Formula & Symmetry & Theory & Result & expt. \\
\hline
MgRuSe4 & P21/c & HSE06 hybrid DFT & calculated minimum direct energy gap 1.28 eV & - \\
B2PS & P-3m1 & HSE06 hybrid DFT & calculated minimum direct energy gap 3.22 eV & - \\
In$_{3}$Se$_{4}$Ta & No. 217 & B3LYP & calculated minimum direct energy gap 3.20 eV; calculated E$_{g}$ (with SOC) 2.89 eV; density ρ 5.09 g cm⁻³; energy relative to the most stable decomposition products 11 meV per atom & - \\
SrCaSn2O6 & Pmmn & HSE06 hybrid DFT & calculated minimum direct energy gap 4.28 eV; density ρ 6.04 g cm⁻³; energy relative to the most stable decomposition products 57 meV per atom & - \\
Ge$_{5}$Sn$_{18}$ & No. 217 & HSE06 hybrid DFT & calculated minimum direct energy gap 0.46 eV & - \\
fergusonite lanthanum niobate & No. 15 & HSE06 hybrid DFT & calculated minimum direct energy gap 5.44 eV & band gap 4.35 eV (monoclinic fergusonite, powder, UV-vis diffuse reflectance) \\
AsBO$_{3}$ & No. 19 & HSE06+D3 & calculated minimum direct energy gap 5.38 eV; density ρ 3.48 g cm⁻³; energy relative to the most stable decomposition products 30 meV per atom & - \\
BeN$_{4}$Si$_{2}$Zn & No. 7 & HSE06 hybrid DFT & calculated minimum direct energy gap 6.09 eV; density ρ 4.15 g cm⁻³ & - \\
BiZn(OH)Te$_{2}$·3H$_{2}$O & No. 8 & HSE06 hybrid DFT & calculated minimum direct energy gap 1.95 eV & - \\
Cu$_{2}$GaInS$_{4}$ & No. 121 & r2SCAN meta-GGA & calculated minimum direct energy gap 0.59 eV & - \\
CdMgS$_{2}$ & No. 160 & HSE06+D3 & calculated minimum direct energy gap 2.71 eV; density ρ 4.03 g cm⁻³; energy relative to the most stable decomposition products 115 meV per atom & - \\
Ag$_{2}$GaInTe$_{4}$ & No. 82 & HSE06 hybrid DFT & calculated minimum direct energy gap 1.13 eV & AgGa0.5In0.5Te2 (alloy, I-42d): band gap 1.16 eV (film, 295 K, optical absorption edge) \\
KO$_{8}$Re$_{2}$Tl & No. 31 & HSE06 hybrid DFT & calculated minimum direct energy gap 5.09 eV & - \\
cinnabar mercuric telluride & - & r2SCAN+rVV10 & calculated minimum direct energy gap 0.89 eV & HgTe (zincblende, F-43m): band gap 0.0 eV (298 K, zero-gap, direct) \\
B$_{3}$Be$_{2}$C$_{2}$N$_{7}$ & No. 1 & HSE06 hybrid DFT & calculated minimum direct energy gap 3.80 eV & - \\
AlBHfO$_{5}$ & No. 15 & r2SCAN meta-GGA & calculated minimum direct energy gap 4.58 eV & - \\
AgSi2As3 & Imm2 & HSE06+D3 & calculated minimum direct energy gap 0.15 eV; density ρ 5.05 g cm⁻³; energy relative to the most stable decomposition products 79 meV per atom & - \\
ZrSnO3 & R-3 & r2SCANh & calculated minimum direct energy gap 4.05 eV; density ρ 4.71 g cm⁻³ & - \\
BrCl$_{5}$Rb$_{2}$ & No. 31 & HSE06 hybrid DFT & calculated minimum direct energy gap 3.83 eV; calculated E$_{g}$ (with SOC) 3.73 eV & - \\
PdPtSe2 & Pmmm & HSE06 hybrid DFT & calculated minimum direct energy gap 0.80 eV; calculated E$_{g}$ (with SOC) 0.18 eV & - \\
LaO$_{6}$Ta$_{3}$ & No. 182 & HSE06 hybrid DFT & calculated minimum direct energy gap 2.46 eV & - \\
In$_{4}$STe$_{2}$ & No. 58 & HSE06 hybrid DFT & calculated minimum direct energy gap 0.17 eV & - \\
Co$_{4}$Ge$_{3}$Sn$_{3}$Te$_{6}$ & No. 148 & HSE06 hybrid DFT & calculated minimum direct energy gap 1.11 eV & - \\
strontium metasilicate (SrSiO$_{3}$) & No. 2 & HSE06 hybrid DFT & calculated minimum direct energy gap 6.19 eV; calculated E$_{g}$ (with SOC) 6.19 eV & - \\
MgPtO3 & R3c & HSE06 hybrid DFT & calculated minimum direct energy gap 2.82 eV & - \\
bismuth telluride iodide (BiTeI) & No. 166 & HSE06 hybrid DFT & calculated minimum direct energy gap 1.56 eV & BiTeI (P-3m1): band gap 0.38 eV \\
As$_{4}$CdZn & No. 14 & HSE06 hybrid DFT & calculated minimum direct energy gap 0.51 eV; calculated E$_{g}$ (with SOC) 0.50 eV & - \\
Re2CoGaGe4 & P-4n2 & HSE06 hybrid DFT & calculated minimum direct energy gap 0.41 eV & - \\
Ag$_{2}$AuGe$_{2}$P$_{6}$Si$_{3}$ & No. 8 & HSE06 hybrid DFT & calculated minimum direct energy gap 0.90 eV & - \\
(SF3)(BF4) & Cmc21 & HSE06+D3 & calculated minimum direct energy gap 7.83 eV; density ρ 2.05 g cm⁻³; energy relative to the most stable decomposition products 8 meV per atom & - \\
Br$_{4}$CsGa$_{2}$LiS$_{2}$ & No. 1 & HSE06 hybrid DFT & calculated minimum direct energy gap 4.47 eV; calculated E$_{g}$ (with SOC) 4.34 eV; density ρ 3.51 g cm⁻³; energy relative to the most stable decomposition products 36 meV per atom & - \\
Cd2AsI & Pmma & HSE06+D3 & calculated minimum direct energy gap 1.85 eV; calculated E$_{g}$ (with SOC) 1.73 eV; density ρ 5.66 g cm⁻³; energy relative to the most stable decomposition products 41 meV per atom & - \\